Simulation summary

A (110) slab of L10 FePt (3.8 Å thick film) was studied in WC, where its computed energy band gap equals 0.00 eV.
P substituting for N (site 6 of 6) in In2Ga3AlN6 in P3m1 (1 in 24) was studied in r2SCAN meta-GGA, where its substitution energy E<sub>sub</sub> equals 1.84 eV.
A 2D sheet of ZrSSe in P-3m1, no. 164 (1 layer thick) was studied in PBE0@PBE, where its computed energy band gap equals 2.28 eV. As measured, ZrSSe (P-3m1) has a band gap of 1.46 eV (single crystal, n-type, approximate).
Within SevenNet-l3i5 (machine-learned potential), Se substituting for As in Al<sub>2</sub>SbAs in P-4m2, no. 115 (1 out of 8) is found to have a substitution energy E<sub>sub</sub> of 0.02 eV.
Within rev-vdW-DF2, a neutral Se-on-Mo antisite defect in WMoSe<sub>4</sub> in Pmmn, no. 59 (supercell of 24 atoms) (remark: doubtful: the moment doesn't fit the electron count, so bands are partly filled on this k-mesh) is found to have a net spin magnetisation per cell of 0.621 μ_B and a largest atomic spin magnetic moment of 0.202 μ_B.
Within GGA-PBEsol, chalcopyrite MgGeAs<sub>2</sub> is found to have a formation energy per atom of -0.23 eV atom⁻¹.
Within GGA-PBE, a neutral missing O atom (site 4 of 5) in Pb<sub>2</sub>TiHfO<sub>6</sub> in Pmm2, no. 25 (30-atom simulation cell, with respect to the elemental phases) (remark: doubtful: it includes the strain energy of another functional's geometry) is found to have an E<sub>f</sub> of 4.60 eV.
Within DFT-LDA, Hf<sub>6</sub>C<sub>5</sub>N in C2/m, no. 12 (remark: doubtful: it includes the strain energy of another functional's geometry) is found to have a formation energy per atom of -1.27 eV atom⁻¹.
Within HSE06@PBE, Ga2AlInO6 in R3 is found to have a computed energy band gap of 4.35 eV.
Within GGA-PBEsol, a neutral Ta vacancy in TaNb4N5 in P-6m2 (40-atom cell, from the pure elements) is found to have an E<sub>f</sub> of 3.92 eV.
A (11-20) slab of CuPt-type InGaP<sub>2</sub> (8.0 Å thick film) was studied in AM05 (remark: doubtful: it includes the strain energy of another functional's geometry), where its surface energy γ equals 0.61 J m⁻².
Within HSE06@PBE, the (11-20) surface of LiYNCl in R3m (7.0 Å film) is found to have a computed minimum direct band gap of 2.900 eV.
Within PBE+D3(BJ), Nb<sub>4</sub>Sn<sub>4</sub>S<sub>11</sub>ClSe<sub>4</sub> in P3m1, no. 156 is found to have a unit-cell parameter a of 7.172 Å and a unit cell dimension c of 11.66 Å.
Within r²SCAN+rVV10, Si substituting for Al in calcite-type AlBO<sub>3</sub> (1 out of 8) is found to have a net spin magnetisation per cell of 1 μ_B and a largest atomic spin magnetic moment of 0.294 μ_B.
The neutral O interstitial in SnGe in R-3m, no. 166 (in the tin-rich limit, using a cell of 28 atoms) was studied in GGA-PBE, where its E<sub>f</sub> equals -1.43 eV.
A (001) slab of alpha-PbO2-type SnO<sub>2</sub> in Pbcn, no. 60 (7.9 Å thick film) was studied in HSE06@PBE, where its computed minimum direct band gap equals 2.158 eV. Experiment gives SnO2 (Pbcn) a band gap of 3.74 eV (film, optical transmission).
Within r2SCAN meta-GGA, TiRuO3 in R3c is found to have a m<sub>e</sub>* of 1.44 m_0.
Within SevenNet-l3i5 (machine-learned potential), Al<sub>2</sub>B<sub>2</sub>As<sub>3</sub>Sb in Cm, no. 8 is found to have an atomic volume of 19.5 Å^3/atom.
Within GGA-PBE, Cu substituting for Ge in WMoGeSi<sub>3</sub> in Amm2, no. 38 (1 out of 6) is found to have a near-Fermi-level density of states (DOS, window half-width ≈ 0.4 eV) of 0.259 states/eV per atom.
Within GGA-PBEsol, a neutral missing O atom in HfO<sub>2</sub> in P4<sub>2</sub>/nmc, no. 137 (in the hafnium-rich limit, using a cell of 24 atoms) is found to have an E<sub>f</sub> of 0.89 eV.
Within HSEsol, Pb<sub>2</sub>TiRuO<sub>6</sub> in I4/m, no. 87 is found to have a largest atomic spin magnetic moment of 1.139 μ_B.
A sheet of SnGeS4 was studied in PBE+D3+SOC, where its electron affinity equals 5.42 eV.
Within PET-OMat-S (machine-learned potential), KPbP in Imma, no. 74 is found to have a K<sub>0</sub> of 30 GPa.
Pb substituting for Sn (site 1 of 2) in Ni<sub>2</sub>CuSn in Amm2, no. 38 (1 out of 8) was studied in DFT-LDA, where its near-Fermi-level density of states (DOS, window half-width ≈ 0.4 eV) equals 0.636 states/eV per atom.
Within DFT-LDA, a (001)-cut slab of NiAl (thickness: approx. 10 Å, indexing: ordered cell) is found to have a near-Fermi-level density of states (DOS, window half-width ≈ 0.2 eV) of 0.582 states/eV per atom.
Within r²SCAN+SOC, a neutral missing Mo atom (site 2 of 2) in TaW<sub>2</sub>Mo<sub>2</sub>N<sub>5</sub> in P3m1, no. 156 (40-atom simulation cell, with respect to the elemental phases) (remark: doubtful: it includes the strain energy of another functional's geometry) is found to have an E<sub>f</sub> of -0.15 eV.
Al4As3PO16 in I-4 was studied in MACE-MPA-0+D3(BJ) (machine-learned potential), where its atomic volume equals 16.2 Å^3/atom.
Within GGA-PBE, Sn substituting for In in InAlAsSb in P3m1, no. 156 (1 out of 9) (remark: doubtful: it includes the strain energy of another functional's geometry) is found to have a substitution energy E<sub>sub</sub> of 0.66 eV.
Sn substituting for Ge in Ti<sub>3</sub>C<sub>2</sub>Ge in P6<sub>3</sub>/mmc, no. 194 (16.7% Sn-doped) was studied in LAK, where its near-Fermi-level density of states (DOS, window half-width ≈ 0.4 eV) equals 0.308 states/eV per atom.
Within revPBE, a (111) slab of L12 MnPt<sub>3</sub> (6.7 Å thick film) is found to have a net magnetization of 1.13 μ_B/atom.
Mg<sub>2</sub>Sb<sub>3</sub> in P-3m1, no. 164 was studied in GGA-PBE, where its formation energy per atom equals -0.12 eV atom⁻¹.
A sheet of scacchite (MnCl2) in R-3m (3 layers) was studied in GGA-PBEsol (remark: not the ground state), where its net magnetization equals 1.67 μ_B/atom.